Computed values

silver zinc gallium sulfide Ag₂ZnGa₂S₅ (Cm); r2SCAN meta-GGA; cell volume per atom 21.1 Å^3/atom
copper(I) dicyanamide (Pnma), pressurized to 4 GPa; r2SCAN meta-GGA; cell volume per atom 11.4 Å^3/atom
gallium aluminum nitride Ga₃Al₅N₈ (Pm), ordered, space group Pm, 58% unlike pairs; DFT (PBEsol); cell volume per atom 10.8 Å^3/atom
TiSr₃GeO₇ (I4mm); HSE06 hybrid DFT; cell volume per atom 12.5 Å^3/atom
CeNi2P2 (I4/mmm), -1.6% biaxial strain in the (100) plane; PET-OMat-S (machine-learned potential); cell volume per atom 14.3 Å^3/atom
Mn₂Ni₂PdCu intermetallic (I4/mmm), ordered, space group I4/mmm, 67% unlike pairs; r2SCAN meta-GGA; cell volume per atom 12.8 Å^3/atom
C₁₆H₄I₄N₄ (P-1); HSE06+D3; cell volume per atom 15.9 Å^3/atom
Ag4Sn (C2/m); r2SCAN meta-GGA; cell volume per atom 18.5 Å^3/atom
magnesium gallium selenide (R3m); optB88-vdW; cell volume per atom 24.1 Å^3/atom
chalcopyrite CuInS2 (I-42d); r2SCAN meta-GGA; cell volume per atom 21.2 Å^3/atom; vs experimental value: volume 21.22 Å³/atom (diffraction)
Sn₄PtNiFe₂V₄ (I-4); MACE-MPA-0 (machine-learned potential); cell volume per atom 17.4 Å^3/atom
PtMn intermetallic (P4/mmm), uniaxial [100] strain of +0.75%; HISS; cell volume per atom 15.4 Å^3/atom; vs experimental value: unstrained PtMn (P4/mmm): volume 14.66 Å³/atom (diffraction)
barium iron tantalate (Fm-3m), ordered, space group P4/mmm, 100% unlike pairs; DFT (PBEsol) (remark: not the ground state); cell volume per atom 13.3 Å^3/atom
sodium calcium yttrium selenide Na₃CaYSe₄ (P-43m); optB88-vdW; cell volume per atom 30.8 Å^3/atom
thallium hexachlorostannate (Fm-3m), biaxially strained by +0.75% in the (001) plane; DFT-LDA; cell volume per atom 25.0 Å^3/atom; vs experimental value: unstrained Tl2SnCl6 (Fm-3m): volume 27.53 Å³/atom (diffraction)
Zn₂Cr₄CN (P-3m1); r2SCAN meta-GGA; cell volume per atom 10.8 Å^3/atom
K₄CdZnSn₂ intermetallic (C2/m); MACE-MPA-0 (machine-learned potential); cell volume per atom 37.0 Å^3/atom
Ti₅C₂N₃ (Immm), biaxially strained by +3% in the (001) plane; GFN1-xTB (tight binding); cell volume per atom 9.8 Å^3/atom
CrMnCo₄Al₂ intermetallic (R-3m); DFT (PBEsol); cell volume per atom 11.2 Å^3/atom
TaZnGa2 (P4/mmm); MACE-MPA-0 (machine-learned potential); cell volume per atom 15.8 Å^3/atom
SbF3 (Fm-3m); BLYP+D3; cell volume per atom 12.1 Å^3/atom; vs experimental value: SbF3 (Ama2): volume 16.76 Å³/atom (diffraction)
calcium orthostannate (Pbam), biaxially strained by +1.5% in the (010) plane; DFT (PBEsol); cell volume per atom 13.2 Å^3/atom; vs experimental value: unstrained Ca2SnO4 (Pbam): volume 13.02 Å³/atom (diffraction)
Zn3Cu2O5 (Immm); SevenNet-l3i5 (machine-learned potential); cell volume per atom 10.3 Å^3/atom
Mg₃P₂O₈ (Cmce); DFT (PBEsol); cell volume per atom 9.9 Å^3/atom; vs experimental value: Mg3P2O8 (P21/c): volume 10.99 Å³/atom (diffraction)
Ir₃Cd₇ intermetallic (Im-3m), biaxially strained by -0.5% in the (111) plane; CHGNet 0.3.0 (machine-learned potential); cell volume per atom 20.8 Å^3/atom
Cr₈Al intermetallic (I4/mmm); r2SCAN meta-GGA; cell volume per atom 11.5 Å^3/atom
Sc₅Ag₄Cd intermetallic (P4/mmm); MACE-MPA-0 (machine-learned potential); cell volume per atom 20.8 Å^3/atom
CaRbSbBr₆ (P-31c); r2SCAN meta-GGA; cell volume per atom 39.3 Å^3/atom
Rh₅Cu intermetallic (P-3m1); optPBE-vdW; cell volume per atom 13.9 Å^3/atom
gallium aluminum nitride GaAl₄N₅ (I-4), uniaxial [110] strain of +1%; PET-OMat-S (machine-learned potential); cell volume per atom 10.9 Å^3/atom
hafnium titanium zirconium silicide HfTiZr₄Si₄ (P4/m); r2SCAN meta-GGA; cell volume per atom 18.1 Å^3/atom
vanadium chromium gallium oxide VCr₂GaO₆ (R3); CHGNet 0.3.0 (machine-learned potential) (remark: not the ground state); cell volume per atom 10.4 Å^3/atom